Ti2CSi (space group R-3m), +1.6% biaxial strain in the (0001) plane; SevenNet-l3i5 (machine-learned potential); energy relative to the unstrained cell: 5.381 meV/atom; mean in-plane stress, positive in tension: 4.003 GPa
LiNbO3-type magnesium metasilicate, ε_biax = -1.2% in the (0001) plane; PBE0@PBE; calculated band gap: 8.0 eV; vs expt.: unstrained MgSiO3 (enstatite, Pbca): band gap 8.8 eV (300 K, normal-incidence specular reflectance)
YIn2N3 (space group Immm); DFT-PBE; longest distance from N to its first shell of neighbours: 2.424 Å
Pb₂SnTiS₆ (space group Amm2, orthorhombic); PET-OMat-S (machine-learned potential); volume: 29 Å³/atom
Mg₂Cd₂SeTe₃ (space group R3m, rhombohedral); DFT-PBE; hole mass (harmonic mean over directions): 0.293 m_e; shear modulus (Hill average): 13.12 GPa; Young's modulus (Hill average): 35.17 GPa; elastic constant C11: 57.60 GPa; elastic constant C12: 27.64 GPa
rutile germanium dioxide; LDA (VWN); calculated band gap: 1.8 eV; vs expt.: band gap 4.6 eV (rutile, single crystal, spectroscopic ellipsometry)
Ga3Al2P3As2 (space group R3m), +1.5% shear strain between [0001] and [1-100]; PET-OMAD-S+D3(BJ) (machine-learned potential); energy relative to the unstrained cell: 0.545 meV/atom; shear stress: 0.546 GPa
Pb₆SeS₂Te₃ (space group P31m, trigonal); DFT-PBEsol (remark: without LO-TO splitting); highest zone-center phonon frequency: 177 cm-1
ordered Mg₀.₅Zn₀.₅O (space group P4/mmm, tetragonal), ε_[100] = +2%, uniaxial; DFT-PBE (remark: doubtful); hole mass (harmonic mean over directions): 0.738 m_e
Pb₃HfNb₂O₉ (space group Cmmm, orthorhombic), ε_biax = +1% in the (100) plane; WC; density of states within about 0.4 eV of the Fermi level: 0.312 states/eV per atom; energy relative to the unstrained cell: 1.781 meV/atom; mean in-plane stress, positive in tension: 2.222 GPa
HfTiGe2Si2 (space group C2), -0.8% uniaxial strain along [001]; SCAN; density of states within about 0.2 eV of the Fermi level: 0.325 states/eV per atom
K₂AgF₃ (space group P-3m1, trigonal); DFT-PBEsol; calculated band gap: 2.0 eV
La2Mn3AuSi4 (space group P-4m2); DFT-PBE; net magnetic moment: 0.6 μB/atom
NiPd (space group R-3m); DFT-PBE; density of states within about 0.2 eV of the Fermi level: 1.560 states/eV per atom; mean Fermi velocity: 2.596 10⁵ m/s; spin polarisation near the Fermi level: -68.12 %; largest spin moment on one atom: 0.799 μB; Drude plasma energy (mean over directions): 6.004 eV; Drude plasma energy (in the basal plane): 6.185 eV
3C-silicon carbide (space group F-43m, cubic); GW (G0W0@LDA); calculated band gap: 2.3 eV; vs expt.: band gap 2.2 eV (3C, bulk)
NbSeTe (space group P-6m2, hexagonal), P-6m2 site ordering, fraction of unlike pairs = 30%; rVV10 (remark: doubtful: it includes the strain energy of another functional's geometry); energy relative to the P-6m2 order with 35% unlike pairs: 5.056 meV/atom